Simulation summary

Hf2Ru (space group P4/mmm, tetragonal) by HISS => theoretical band gap 0.00 eV
Zr2ZnN (space group P6_3/mmc, hexagonal) by HSE06 => theoretical band gap 0.00 eV
LaAgCdSb2 (space group P3m1, trigonal) by HSE06 => theoretical band gap 0.54 eV
InGaAlN3 (space group P3m1, trigonal) by r2SCANh => theoretical band gap 1.86 eV
BaSi2 (space group P6/mmm), -1% biaxial strain in the (11-20) plane by M06-SX => theoretical band gap 0.00 eV [measured: unstrained BaSi2 (Pnma): band gap 1.3 eV]
zinc blende indium monophosphide, under +1.2% shear between [110] and [001] by r2SCAN => theoretical band gap 0.99 eV [measured: unstrained InP (cubic (-43m), F-43m): band gap 1.35 eV]
MnAlF5 (space group Immm), +2.4% biaxial strain in the (100) plane by HSE06 => theoretical band gap 5.90 eV
Ca2ScTaO6 (space group P4/mmm, tetragonal) by ωB97X => theoretical band gap 9.59 eV
TiMnRhSn (space group F-43m) by r2SCAN+rVV10 => theoretical band gap 0.19 eV
Mo (space group Fd-3m) by HSE06 => theoretical band gap 0.00 eV [measured: Mo (Im-3m): band gap 0 eV (a metal, no gap)]
TaTiN2 (space group P321, trigonal) by SG4 => theoretical band gap 0.00 eV
TaFe2Ga (space group Fm-3m) by MS2 => theoretical band gap 0.93 eV
HgRhF6 (space group R-3, rhombohedral) by HSE06 => theoretical band gap 2.04 eV
CoAuAg2 (space group R3m, rhombohedral), using the PtAuAg2 cell parameters by HSEsol => theoretical band gap 0.00 eV
YMgB4 (space group P6/mmm, hexagonal), (1+1) SL by r2SCAN => theoretical band gap 0.00 eV
aluminum monophosphide (space group P4_2/mnm, tetragonal), uniaxially strained by -3% along [001] by GLLB-SC => theoretical band gap 3.11 eV [measured: unstrained AlP (F-43m): band gap 2.45 eV (300 K, indirect absorption edge)]
TiMo2Mn (space group F-43m, cubic) by r2SCAN => theoretical band gap 0.00 eV
half-Heusler ZrRuTe, uniaxially strained by +0.8% along [111] by revTPSS => theoretical band gap 1.11 eV
ScAuAg2 (space group P4mm) by r2SCAN+SOC => theoretical band gap 0.00 eV
MgHgTe2 (space group I-42d), at 1 GPa by HSE06 => theoretical band gap 1.67 eV
FrCsAgTlCl6 (space group F-43m, cubic) by PBEsol+SOC => theoretical band gap 0.00 eV
Na2YBiSe4 (space group P2/m, monoclinic), using the Na2AcBiSe4 cell parameters by B3PW91 => theoretical band gap 2.46 eV
NaLi2O9 (space group Imm2) by SCAN+rVV10 => theoretical band gap 0.00 eV
tetragonal barium dioxide, uniaxially strained by -1.5% along [110] by LDA => theoretical band gap 2.00 eV
HgMg5S4Te2 (space group R3, rhombohedral) by HSE06 => theoretical band gap 2.21 eV
LaYV2O8 (space group I-4), -3% biaxial strain in the (100) plane by HISS => theoretical band gap 5.02 eV
InGaN2 (space group P3m1), -3% uniaxial strain along [0001] by evGW@r2SCAN => theoretical band gap 1.61 eV [measured: In0.5Ga0.5N (alloy, wurtzite, P63mc): band gap 1.75 eV (film, 295 K, optical absorption)]
molybdenum(IV) sulfide (space group R3m, rhombohedral), using the MoSe2 cell parameters by PBE0 => theoretical band gap 1.45 eV
rock salt scandium(III) nitride, under biaxial strain of +1.5% in the (110) plane by AM05 => theoretical band gap 0.00 eV [measured: unstrained ScN (rock salt, Fm-3m): band gap 1.2 eV (ARPES)]
Ru2PtIn (space group I4/mmm, tetragonal) by HISS+SOC => theoretical band gap 0.00 eV
NbMoPt4 (space group Pmmm) by LDA => theoretical band gap 0.00 eV
W3CrSi2C6 (space group P3m1) by r2SCAN => theoretical band gap 0.00 eV